DFT results

rhombohedral ordered Mg0.5Hg0.5S (R3m)
functional: PET-MAD-S 1.6 (machine-learned potential)
elastic stiffness coefficient c44: 14.91 GPa

hexagonal PbGe (P6_3mc), +1.5% biaxial strain in the (11-20) plane, other dimensions held
functional: PET-OMAD-S (machine-learned potential)
E_strained − E_unstrained: 3.336 meV atom⁻¹
average in-plane stress (σxx + σyy)/2 (tensile > 0): 1.161 GPa

cubic NiMoSi (F-43m)
functional: DFT-LDA
magnetic moment: 0.35 μ_B/atom

tetragonal NiCo (P4/mmm)
functional: MACE-MPA-0 (machine-learned potential)
volume per atom: 10.9 A^3/atom

tetragonal IrBa2O4 (I4/mmm), +3% uniaxial strain along [100]
functional: MACE-MPA-0 (machine-learned potential)
E_strained − E_unstrained: 3.725 meV atom⁻¹
uniaxial stress σ (positive in tension): 2.390 GPa

InTe (P63/mmc), on the lattice of InSe
functional: vdW-DF-cx
remark: doubtful: so small a gap may close between the k-points
calculated VBM–CBM gap: 0.04 eV
lab value: unstrained InTe (I4/mcm): band gap = 0.22 eV (polycrystal, optical absorption)

rocksalt SnS (Fm-3m)
functional: GGA-PBEsol
remark: doubtful
bulk modulus B0: 66 GPa
lab value: SnS (Pnma): bulk modulus = 38.68 GPa (polycrystal, 97% dense, ultrasonic speeds)

rhombohedral GaInZn3O6 (R3m)
functional: DFT-LDA
E_form: -1.80 eV atom⁻¹